First-principles data

[DFT-PBE] Mg₄S₂SeTe (No. 156), -4.5% biaxial strain in the (0001) plane, other dimensions held (remark: without LO-TO splitting): highest optical phonon frequency at Γ = 417 1/cm
[r²SCAN+D3(BJ)] matlockite-type calcium hydride bromide, -1% biaxial strain in the (001) plane (remark: without LO-TO splitting): highest optical phonon frequency at Γ = 1063 1/cm
[vdW-DF2] Mg₂SSe (No. 115) (remark: without LO-TO splitting): highest optical phonon frequency at Γ = 331 1/cm
[rVV10] WSnS4 (P-6m2) (remark: without LO-TO splitting): highest optical phonon frequency at Γ = 387 1/cm
[DFT-PBEsol] thorium titanate (No. 15), +1% uniaxial strain along [010] (remark: without LO-TO splitting): highest optical phonon frequency at Γ = 720 1/cm; vs expt.: unstrained ThTi2O6 (brannerite (monoclinic), C2/m): highest zone-centre phonon 765 cm⁻¹ (ceramic, Raman spectroscopy)
[PET-OMat-S (machine-learned potential)] Ni₇Sn₄ (No. 187) (remark: without LO-TO splitting): highest optical phonon frequency at Γ = 263 1/cm
[DFT-PBEsol] CuY₃S₃TeSe (No. 174) (remark: without LO-TO splitting): highest optical phonon frequency at Γ = 364 1/cm
[MACE-MPA-0 (machine-learned potential)] Re₃Fe₃Ni₂ (No. 38) (remark: without LO-TO splitting): highest optical phonon frequency at Γ = 231 1/cm
[SCAN] cubic boron monophosphide, +3% biaxial strain in the (001) plane (remark: without LO-TO splitting): highest optical phonon frequency at Γ = 802 1/cm; vs expt.: unstrained BP (zinc blende, F-43m): highest zone-centre phonon 794 cm⁻¹ (300 K, Raman scattering)
[PBEsol+D3] Zn₃SeTe₂ (No. 156) (remark: without LO-TO splitting): highest optical phonon frequency at Γ = 240 1/cm
[PET-OMat-S (machine-learned potential)] Pt₆Ge₂Si (No. 174) (remark: without LO-TO splitting): highest optical phonon frequency at Γ = 349 1/cm
[rigid-ion Morse (force field)] Ba₂ZrTiO₆ (No. 225) (remark: without LO-TO splitting): highest optical phonon frequency at Γ = 856 1/cm
[MACE-MPA-0 (machine-learned potential)] CaCdAsI (No. 25), on the lattice of CaMgAsI (remark: without LO-TO splitting): highest optical phonon frequency at Γ = 259 1/cm
[GFN1-xTB (tight binding)] 4H-carborundum (No. 186) (remark: without LO-TO splitting): highest optical phonon frequency at Γ = 759 1/cm; vs expt.: SiC (3C (zinc blende), F-43m): highest zone-centre phonon 797.5 cm⁻¹ (292 K, FTIR reflectance)
[GFN1-xTB (tight binding)] In2Ga3P5 (C2) (remark: without LO-TO splitting): highest optical phonon frequency at Γ = 354 1/cm
[PET-OMAD-S (machine-learned potential)] Cd₂HgS₂Se (No. 44) (remark: without LO-TO splitting): highest optical phonon frequency at Γ = 269 1/cm
[PET-MAD-S 1.6 (machine-learned potential)] fluorite-type CoSi2 (Fm-3m), -2% uniaxial strain along [111] (remark: without LO-TO splitting): highest optical phonon frequency at Γ = 323 1/cm
[PBE+SOC] RbPbBr₂I (No. 123) (remark: without LO-TO splitting): highest optical phonon frequency at Γ = 76 1/cm
[MACE-MPA-0 (machine-learned potential)] SrCaNb₂O₆ (No. 123) (remark: without LO-TO splitting): highest optical phonon frequency at Γ = 620 1/cm
[DFT-PBE] zinc-blende BeS (F-43m) (remark: without LO-TO splitting): highest optical phonon frequency at Γ = 556 1/cm
[DFT (LDA)] NaAgSe (No. 129), +0.75% biaxial strain in the (001) plane (remark: without LO-TO splitting): highest optical phonon frequency at Γ = 182 1/cm
[r²SCAN+D3(BJ)] MoSnSi (P3212), -2% biaxial strain in the (0001) plane (remark: without LO-TO splitting): highest optical phonon frequency at Γ = 349 1/cm
[MACE-MPA-0 (machine-learned potential)] InCuO (No. 111) (remark: without LO-TO splitting): highest optical phonon frequency at Γ = 592 1/cm
[PET-OMat-S (machine-learned potential)] InGaPAs (No. 115), -3.6% biaxial strain in the (110) plane (remark: without LO-TO splitting): highest optical phonon frequency at Γ = 338 1/cm
[PET-OMat-S (machine-learned potential)] SrPbH₄ (No. 187) (remark: without LO-TO splitting): highest optical phonon frequency at Γ = 1086 1/cm
[DFT-PBEsol] w-indium mononitride, +2% biaxial strain in the (0001) plane (remark: without LO-TO splitting): highest optical phonon frequency at Γ = 541 1/cm; vs expt.: InN (F-43m): highest zone-centre phonon 457 cm⁻¹ (film, Raman scattering)
[PET-OMat-S (machine-learned potential)] Fe₅NiSnGe (No. 38) (remark: without LO-TO splitting): highest optical phonon frequency at Γ = 285 1/cm
[DFT-PBEsol] cubic trisilicon tetranitride (remark: without LO-TO splitting): highest optical phonon frequency at Γ = 953 1/cm; vs expt.: Si3N4 (P63/m): highest zone-centre phonon 1047 cm⁻¹ (Raman)
[DFT-PBEsol] strontium titanium trioxide (No. 99), -0.8% biaxial strain in the (001) plane (remark: without LO-TO splitting): highest optical phonon frequency at Γ = 560 1/cm; vs expt.: unstrained SrTiO3 (cubic perovskite, Pm-3m): highest zone-centre phonon 546 cm⁻¹ (earlier experimental reports)
[DFT (LDA)] Ag₂YInSe₄ (No. 82) (remark: without LO-TO splitting): highest optical phonon frequency at Γ = 224 1/cm
[MACE-MPA-0 (machine-learned potential)] InScO3 (R3m) (remark: without LO-TO splitting): highest optical phonon frequency at Γ = 613 1/cm
[PET-MAD-S 1.6 (machine-learned potential)] β-mercury(II) sulfide (No. 216) (remark: without LO-TO splitting): highest optical phonon frequency at Γ = 147 1/cm; vs expt.: HgS (F-43m): highest zone-centre phonon 177 cm⁻¹ (film, optical spectra)